DFT results

Q: What does PBE+D3(BJ) give for AlBN2 (P-4m2, no. 115) (remark: doubtful)?
A: The mh* (harmonic average over directions) is 0.722 m0.

Task: estimate the PBEsol+D3(BJ) result for CaMg2Bi2 (P-3m1, no. 164).
Answer: mh* (harmonic average over directions) 0.125 m0
Experimentally, CaMg2Bi2 (P-3m1) has a hole mass of 0.46 m_e (single crystal, density-of-states mass from room-temperature Seebeck and Hall data).

Q: What does vdW-DF-cx give for B4 magnesium sulfide?
A: The mh* (harmonic average over directions) is 0.670 m0.

Task: estimate the optB88-vdW result for rhombohedral potassium niobate (R3m, no. 160) (P = 6 GPa) (remark: doubtful).
Answer: mh* (harmonic average over directions) 1.495 m0

Task: estimate the r²SCAN+D3(BJ) result for CaBe2Sb2 (P-3m1, no. 164).
Answer: mh* (harmonic average over directions) 0.185 m0

Q: What does WC give for Cs2AgSbCl6 double perovskite (Fm-3m) (+3.6% biaxial strain in the (111) plane, other dimensions held)?
A: The mh* (harmonic average over directions) is 0.399 m0, the energy difference ΔE with respect to the unstrained lattice is 16.70 meV per atom and the average in-plane stress (σxx + σyy)/2 (tensile > 0) is 2.293 GPa.

Q: What does LDA give for rock-salt SrSe (Fm-3m) (-2.4% uniaxial strain along [110], other dimensions held)?
A: The mh* (harmonic average over directions) is 0.376 m0, the energy difference ΔE with respect to the unstrained lattice is 5.069 meV per atom and the applied uniaxial stress (σ > 0 for tension) is -2.405 GPa.

Task: estimate the LDA result for 2H-SnS2 (P-3m1).
Answer: mh* (harmonic average over directions) 0.646 m0

Task: estimate the r²SCAN result for SbCuS2 (P3m1, no. 156).
Answer: mh* (harmonic average over directions) 0.630 m0

Task: estimate the PBE+D3(BJ) result for normal spinel magnesium aluminate (-3% [001] uniaxial strain) (remark: doubtful).
Answer: mh* (harmonic average over directions) 1.345 m0

Q: What does GGA-PBEsol give for Ga2AlN3 (Imm2, no. 44)?
A: The mh* (harmonic average over directions) is 0.470 m0.

Task: estimate the LDA result for cubic cadmium telluride.
Answer: mh* (harmonic average over directions) 0.124 m0
When it is measured, the hole mass is 0.63 m_e (zincblende, 300 K).

Q: What does TPSS give for Na4IBr3 (Pm-3m, no. 221)?
A: The mh* (harmonic average over directions) is 0.986 m0 and the mixing enthalpy with respect to Fm-3m NaI and Fm-3m NaBr is 19.61 meV per atom.

Q: What does GGA-PBEsol give for zinc blende ZnS (F-43m, no. 216) (P = 5 GPa)?
A: The mh* (harmonic average over directions) is 0.360 m0, the GH is 33.52 GPa, the modulus of elasticity (Hill average) is 90.60 GPa, the c11 is 127.5 GPa and the c12 is 88.53 GPa.
In the lab, ZnS (F-43m) at ambient pressure shows a Young's modulus of 73.8 GPa (multispectral grade, hot isostatically pressed). In the lab, ZnS (sphalerite, F-43m) at ambient pressure shows a C11 of 100 GPa (single crystal, 298 K). In the lab, ZnS (zincblende, F-43m) at ambient pressure shows a hole mass of 0.59 m_e (300 K) and a C12 of 66.6 GPa. In the lab, ZnS (β, F-43m) at ambient pressure shows a shear modulus of 31.2 GPa.

Task: estimate the GGA-PBEsol result for In2AlPAs2 (I-4m2).
Answer: mh* (harmonic average over directions) 0.110 m0, GH 32.46 GPa, modulus of elasticity (Hill average) 83.41 GPa, c11 115.2 GPa and c12 28.98 GPa

Q: What does GGA-PBEsol give for Zn2STe (R3m, no. 160) (-0.5% [0001] uniaxial strain) (remark: doubtful: the gap is so narrow that the bands may be inverted)?
A: The mh* (harmonic average over directions) is 0.189 m0.